Ni4AgAl3 (P4/mmm) / MS-B86bl (remark: doubtful: it includes the strain energy of another functional's geometry) / formation energy -0.47 eV/atom
cubic PtV (Pm3̄m) / PBEsol+SOC / net magnetic moment 0.96 μB/atom
trigonal ordered Hf₀.₂₅Zr₀.₇₅P (P3̄m1), P3̄m1 configuration, 5% heteroatomic pairs / PET-OMAD-S (machine-learned potential) / formation energy -1.45 eV/atom
monoclinic NbCdZnN₃ (Cm) / LAK / calculated band gap 2.36 eV
tetragonal KLiSO₄ (I4̄) / PBEsol+D3(BJ) / formation energy -2.04 eV/atom
trigonal Pd₂TiO₆ (P3̄1m) / DFT-PBEsol / mean electron effective mass 0.65 m_e
SnPbAs2 (R3m) / rVV10 / volume 27.2 Å³/atom
orthorhombic CoMnSi (Pnma) / AM05 / net magnetic moment 1.09 μB/atom
rhombohedral SnPb₃Se₂Te₂ (R3m) / PET-MAD-S 1.6 (machine-learned potential) (remark: without LO-TO splitting) / highest zone-center phonon frequency 144 cm-1
ilmenite SnZnO₃ / B3LYP / calculated band gap 3.59 eV; vs experimental value: band gap = 3.7 eV (powder, optical absorption)
Rb2FeF5 (P4/mmm), +3% uniaxial strain along [001], other dimensions held / PET-OMat-S (machine-learned potential) / energy relative to the unstrained cell 4.465 meV/atom / uniaxial stress, positive in tension 2.257 GPa
rhombohedral SnMg₂GeS₆ (R3) / HSE06+D3(BJ) / calculated band gap 2.12 eV
MoAl5 (R-3c) / PET-MAD-S 1.6 (machine-learned potential) / energy relative to the P321 structure -0.02 meV/atom
FePdS2 (P-6m2) / DFT-PBEsol / elastic constant C12 86.27 GPa / elastic constant C13 68.04 GPa / elastic constant C33 337.0 GPa / elastic constant C44 31.36 GPa / largest spin moment on one atom 1.036 μB / Poisson's ratio (Hill average) 0.349
monoclinic SnLi₂GeS₄ (Cm), -0.5% isotropic strain within the (100) plane / hybrid DFT (HSE06) / calculated band gap 2.71 eV
monoclinic TaLaBa₂O₆ (C2/m), -1% [100] uniaxial strain / DFT-PBEsol (remark: doubtful) / mean electron effective mass 0.77 m_e
orthorhombic ZrSi₂ (Cmcm) / HSE12s+SOC / calculated band gap 0.00 eV; vs experimental value: band gap = 0 eV (metallic, no gap)
RhLiZnGa (Pm), +2.25% uniaxial strain along [001] / MACE-MPA-0 (machine-learned potential) / energy relative to the unstrained cell 2.588 meV/atom / uniaxial stress, positive in tension 2.501 GPa
Rb4Te3Se (Pm), on the lattice of Cs4Te3Se / DFT (r2SCAN) / median energy of the optical transitions 5.063 eV
monoclinic IrPTe (P2₁/c) / hybrid DFT (HSE06) / calculated band gap 1.32 eV
monoclinic ordered Ta₀.₅Nb₀.₅N (Pm), Pm configuration, 42% heteroatomic pairs / DFT (r2SCAN) / volume 11.4 Å³/atom
monoclinic C₂N₄O₄Se₃ (C2/c) / HSE06+D3(BJ) / calculated smallest direct gap 1.883 eV / hole mass (harmonic mean over directions) 3.488 m_e
BaSnV2O8 (P-3m1) / DFT-PBEsol (remark: without LO-TO splitting) / highest zone-center phonon frequency 971 cm-1
cubic SnPb₇Se₈ (Fm3̄m), -0.5% isotropic strain within the (001) plane / DFT-PBEsol / energy relative to the unstrained cell 0.708 meV/atom / mean in-plane stress, positive in tension -0.774 GPa